ScPdAl2 (Cmcm); DFT (r2SCAN); theoretical band gap: 0.00 eV
AlCuIr2 (No. 225); DFT (r2SCAN); theoretical band gap: 0.00 eV
Li2ZrCl6 (R-3); r²SCAN+rVV10; theoretical band gap: 3.94 eV
boron fluoride oxide (No. 31); DD-r²SCANH; theoretical band gap: 14.50 eV
F18O19Sc16Sn4 (No. 1); HSE06+D3; theoretical band gap: 2.44 eV
Chevrel-phase YMo6S8 (R-3); DFT (r2SCAN); theoretical band gap: 0.00 eV; vs observed: band gap = 0 eV (a metal, no gap)
LiTe2Y (No. 166); hybrid DFT (HSE06); theoretical band gap: 1.59 eV
Br3LaO3Y2 (No. 12); DD-r²SCANH with spin-orbit coupling; theoretical band gap: 5.84 eV
lutetium oxide fluoride (No. 129); r²SCAN+D4; theoretical band gap: 5.08 eV
Cl2F8Ra5 (No. 160); DFT (r2SCAN); theoretical band gap: 5.84 eV
mercury indium selenide (No. 111); hybrid DFT (HSE06); theoretical band gap: 1.48 eV; vs observed: HgIn2Se4 (I-4): band gap = 1.58 eV (experimental column of Table 2)
calcium thioaluminate (No. 227); hybrid DFT (HSE06); theoretical band gap: 3.47 eV; vs observed: CaAl2S4 (Fddd): optical gap = 4.83 eV (at 13 K, by optical absorption, on a single crystal)
YFe2B2 (I4/mmm); DFT (r2SCAN); theoretical band gap: 0.00 eV
Bi2NiPd (No. 164); DFT (r2SCAN); theoretical band gap: 0.00 eV
Al4S3Te3 (No. 8); hybrid DFT (HSE06); theoretical band gap: 3.15 eV
PbLa2I2 (P-3m1); hybrid DFT (HSE06); theoretical band gap: 0.45 eV
K2S3Ti (No. 15); hybrid DFT (HSE06); theoretical band gap: 2.12 eV
N3WY (No. 161); TASK; theoretical band gap: 2.17 eV
aluminum orthoarsenate (No. 62); DFT-PBEsol; theoretical band gap: 3.43 eV
AsO5Sb (No. 62); hybrid DFT (HSE06); theoretical band gap: 3.38 eV
As2Cs3Lu (No. 49); hybrid DFT (HSE06); theoretical band gap: 1.23 eV
Ag2Th (No. 191); DFT-PBE; theoretical band gap: 0.00 eV
Cl5Mg4P (No. 12), start: r²SCAN; GW (G₀W₀@r²SCAN); theoretical band gap: 3.95 eV
alpha-quartz germanium(IV) oxide (No. 152); DFT (r2SCAN); theoretical band gap: 4.22 eV; vs observed: band gap = 6.6 eV (hexagonal, quartz type)
palladium(II) iodate (No. 2); hybrid DFT (HSE06); theoretical band gap: 2.84 eV
LuSi2Ti4Y (No. 38); DFT (r2SCAN); theoretical band gap: 0.00 eV
Sr3AlO4F (I4/mcm); hybrid DFT (HSE06); theoretical band gap: 6.04 eV
2H-plumbous iodide; hybrid DFT (HSE06); theoretical band gap: 2.91 eV; vs observed: band gap = 2.53 eV (2H)
ErSeI (Pmmn); rev-vdW-DF2 (remark: 4f levels left out); theoretical band gap: 2.04 eV
Cs4GeO4 (No. 2); hybrid DFT (HSE06); theoretical band gap: 4.14 eV
Cl6InTl (No. 12); r²SCAN+rVV10; theoretical band gap: 2.10 eV
AsF8Tl (No. 1); hybrid DFT (HSE06); theoretical band gap: 3.96 eV